Calculated properties

We ran DFT-r2SCAN on Hf4Al2CB (space group P-3m1, trigonal) and found that its volume is 17.2 Å³/atom.
We ran PET-OMat-S+D3(BJ) (machine-learned potential) on β-TeO3 (at 2 GPa) and found that its volume is 11.5 Å³/atom. Experiment gives TeO3 (R-3c) at ambient pressure a volume of 11.35 Å³/atom (diffraction).